Simulation summary

[DFT (PBEsol)] PtPdNi2Si4 (Pm): ΔHf = -0.6 eV per atom
[HSEsol] gamma-InSe (R3m), Li substituting for In (site 1 of 2), 25% Li: calculated maximum gap around the Fermi energy = 1.004 eV, calculated occupied-unoccupied gap = 1.004 eV [observed: undoped InSe (R3m): band gap = 1.26 eV (300 K, Photoluminescence)]